DFT results

According to r2SCAN+SOC, the (010) surface of Sc2InN3 (Pmmn) (6.8 Å film) (remark: doubtful: it includes the strain energy of another functional's geometry) has a γ_surf of 1.18 J m-2. According to HSE06, a Sc_{i}^× center in Mg2Sc3Hf (P4/mmm) (24-site supercell, all Δμ = 0 relative to the elemental phases) (remark: doubtful: it includes the strain energy of another functional's geometry) has an E_form of 3.35 eV. At the BEEF-vdW level, a neutral Co vacancy in CoAgCu (C2/m) (36-atom cell, from the pure elements) (remark: doubtful: it includes the strain energy of another functional's geometry) shows an E_form of 0.58 eV. At the HSE06 level, Cd substituting for Zn in Cr4ZnC2P (P-6m2) (1 in 4) (remark: doubtful: it includes the strain energy of another functional's geometry) shows a substitutional energy of -7.67 eV. According to PET-MAD-S 1.6 (machine-learned potential), an Au_{As}^× center in Ca2Au2AsSb (P3m1) (24-site supercell, all Δμ = 0 relative to the elemental phases) has an E_form of 0.86 eV. According to PBEsol, the (110) surface plane of Y4ScAg5 (P4/mmm) (film thickness 5.0 Å) has a work function of 3.30 eV. At the MS2 level, Al2TeS (P4/mmm) shows an electronic density of states near the Fermi level (within about 0.4 eV) of 0.331 states/eV per atom. According to HSE06, Hf2Ta3Nb2C7 (I4mm) has an electronic density of states near the Fermi level (within about 0.4 eV) of 0.243 states/eV per atom. According to PBEsol, SrRh2O6 (P-31m) (remark: doubtful) has a compression modulus of 96 GPa. At the PBEsol level, a (110) film of RaTe (about 13 Å thick, with Cd for the outermost Ra) shows a mean nearest-neighbour (NN) spacing of 3.240 Å, a geometric thickness (center to center of the outermost atoms) of 9.837 Å and a dNN between a substituted site and the rest of the film of 2.916 Å. According to r2SCANh, a S_{Cl} center (site 2 of 2) in Ag4Cl3Br (I-42m) (1 in every 12 substituted) (remark: doubtful) has a total spin magnetic moment of the cell of 1 Bohr magnetons and a maximum local spin moment of 0.325 Bohr magnetons. At the r2SCAN level, CoPt3Ni2 (C2/m) shows a maximum local spin moment of 2.203 Bohr magnetons. According to LDA, K3NaH4 (Pm-3m) has a volume of 18.8 Å³/atom. According to PBEsol, a Na_{Bi}^× center in Na2AcBiSe4 (P2/m) (32-site supercell, all Δμ = 0 relative to the elemental phases) has an E_form of 1.27 eV. At the r2SCAN level, the (010) surface plane of Ca3Pd2Au (Cmmm) (film thickness 14.8 Å) (remark: doubtful) shows an electronic density of states near the Fermi level (within about 0.2 eV) of 0.348 states/eV per atom. According to HSE06+D3(BJ), a 2D slab of PtTeSe4 (P-1) (1 monolayer) has a VBM depth below vacuum of 5.61 eV. According to PBEsol, Na4H8InBO8Cl2 (P-4m2) has an electron effective mass m* of 0.51 m0. According to PBEsol, the (110) surface plane of FeCo2Pt3Ni2 (P4mm) (film thickness 7.6 Å) has an electronic density of states near the Fermi level (within about 0.2 eV) of 1.304 states/eV per atom, a spin polarization around the Fermi energy of -55.96 % and a maximum local spin moment of 3.016 Bohr magnetons. At the vdW-DF level, Ta14WMo (P4/mmm) shows an electronic density of states near the Fermi level (within about 0.4 eV) of 1.211 states/eV per atom. According to N12, a N_{P}^× center (site 2 of 3) in Ga6NP3As2 (P1) (24-site supercell, all Δμ = 0 relative to the elemental phases) (remark: doubtful: it includes the strain energy of another functional's geometry) has an E_form of 1.63 eV. At the optB88-vdW level, Mg7Pt2Au2 (Imm2) (remark: doubtful: it includes the strain energy of another functional's geometry) shows a formation enthalpy of -0.67 eV atom⁻¹. At the MS-PBEl level, the (001) surface plane of ZrFe4Si2 (P4_2/mnm) (film thickness 9.2 Å) (remark: doubtful: it includes the strain energy of another functional's geometry) shows a γ_surf of 2.28 J m-2. At the rVV10 level, a neutral W-on-Te antisite (site 4 of 4) in Nb2WSe2Te4 (P3m1) (36-atom cell) shows an electronic density of states near the Fermi level (within about 0.4 eV) of 0.524 states/eV per atom. At the HSE12s level, spinel GeCu2O4 (I4_1/amd) shows a calculated largest spacing between adjacent energy levels near the Fermi level of 4.327 eV, a calculated energy of the lowest unoccupied state relative to the highest occupied state of 4.327 eV and a maximum local spin moment of 0.802 Bohr magnetons. As measured, it has an ordered moment of 0.89 μB (for Cu, 2 K, neutron powder diffraction).